Calculated properties

Formula & Symmetry & Case & Theory & Remark & Calculated E$_{gap}$ [eV] & experiment \\
\hline
wurtzite ZnS & P63mc & - & PBE & - & 2.3 & band gap = 3.91 eV (2H, 2 K, gap at Gamma) \\
LaYO$_3$ & P3m1 & (11$\bar{2}$0) surface, slab thickness = 5.7 Å & HSE06@PBE & - & 3.8 & - \\
In$_2$PAs & R3m & (11$\bar{2}$0) surface, slab thickness = 10.6 Å & PBEsol & - & 0.9 & - \\
HgSnCO & R3m & (11$\bar{2}$0) surface, slab thickness = 10.9 Å & r2SCANh & - & 1.0 & - \\
Mg$_3$Zn$_2$O$_5$ & Immm & - & PBE0@PBE & - & 4.9 & - \\
CoAuAs$_2$S$_2$ & P2$_1$ & - & PBE & - & 0.0 & - \\
LiAsSe$_2$ & C2/m & - & HSE06+D3(BJ) & doubtful: the k-points may have missed a band edge, or a crossing of bands & 0.3 & LiAsSe2 (Cc): band gap = 1.06 eV (powder) \\
LaScSb2O6 & R3m & - & MS2 & - & 3.5 & - \\
Ga5AlN6 & P31m & - & HSE06@PBE & - & 3.6 & - \\
HfSnO$_4$ & Cmmm & - & PBEsol & - & 2.3 & - \\
Nb$_3$B$_2$ & P4/mbm & (100) surface, slab thickness = 9.2 Å & PBEsol & - & 0.0 & bulk Nb3B2 (P4/mbm): band gap = 0 eV (metallic, no gap) \\
Mg$_4$ZnCdO$_6$ & Cm & - & HSE03 & - & 3.6 & - \\